sodium lithium gallium arsenide (Na2LiGaAs2) (Cmce, orthorhombic), (110) slab, 13.9 Å film by HSE06@PBE -> IP 4.47 eV
Ga2TeSe (R3m), sheet, 3 layers by PBE+D3(BJ) (remark: doubtful) -> IP 5.43 eV
Ga3AsSb2 (I-4m2), (100) surface, 8.5 Å film by GGA-PBEsol -> IP 4.57 eV
ordered Mg0.6Zn0.4O(001) surface (Immm, orthorhombic), 15.1 Å film by PBE+D2 -> IP 5.72 eV
ordered Sn0.25Ge0.75S0.5Se0.5 (Pm, monoclinic), freestanding sheet, 1 layer by HSE06@PBE (remark: doubtful) -> IP 5.06 eV
Hf2ZrS4Se2 (C2/m, monoclinic), freestanding sheet, 1 layer by r2SCAN+D3(BJ) -> IP 6.31 eV
α-GeS, freestanding sheet, 2 layers by HSE06@PBE -> IP 5.20 eV [measured: GeS (orthorhombic layered, Pnma): ionisation energy 5.74 eV (XPS)]
1T-HfS2, freestanding sheet, 4 layers by optB88-vdW -> IP 6.55 eV
In2GaSe2S, freestanding sheet by PBE0@PBE (remark: doubtful) -> IP 6.77 eV
SnGe (R-3m), (11-20) surface, 4.3 Å film, hydrogen-capped by r²SCAN -> IP 5.09 eV
ilmenite NiTiO3 (R-3), (0001) surface, 9.0 Å film by r²SCAN (remark: not the ground state) -> IP 7.69 eV
Ag2GeS3(100) surface (Cmc2_1, orthorhombic), 17.5 Å film by GGA-PBEsol -> IP 5.58 eV
Sn2SSe (Pmn21), (100) surface, 6.2 Å film by GGA-PBE -> IP 5.10 eV
ordered Sc0.5In0.5N, thin film exposing the (110) face, about 9 Å thick ({100} on the underlying cubic axes), with Y for the outermost Sc by r²SCAN -> IP 3.30 eV
diamond cubic Si(111) surface (Fd-3m, cubic), 15.7 Å film, hydrogen-capped by r²SCAN -> IP 4.89 eV
Sb2SeTe2, freestanding sheet by GGA-PBE (remark: doubtful) -> IP 5.25 eV
gallium arsenide (GaAs), thin film exposing the (110) face, about 10 Å thick, with P for the outermost As by GGA-PBEsol -> IP 5.12 eV
gallium aluminum arsenide (Ga2AlAs3) (I-4m2, tetragonal), (100) slab, 8.1 Å film by LAK -> IP 5.43 eV
ordered Ga0.5Al0.5Sb(11-20) surface (P3m1, trigonal), 8.8 Å film by PBE0@PBE -> IP 5.53 eV
LiAlO2 (P41212), (001) surface, 9.4 Å film by GGA-PBE -> IP 6.29 eV
tantalum oxide (Ta2O5) (Cmmm, orthorhombic), (010) slab, 13.1 Å film by HSE06@PBE -> IP 6.85 eV
CaMg2Bi2 (P-3m1), (11-20) surface, 9.6 Å film by LDA -> IP 4.37 eV
chalcopyrite BeSiAs2(110) surface, 7.5 Å film by r²SCAN -> IP 5.48 eV
AlN (F-43m), (110) surface, 4.7 Å film by PBEsol+D3 -> IP 5.23 eV [measured: AlN (P63mc): ionisation energy 9.5 eV (air-exposed epitaxial film, unchanged after sputter and anneal, synchrotron ARUPS)]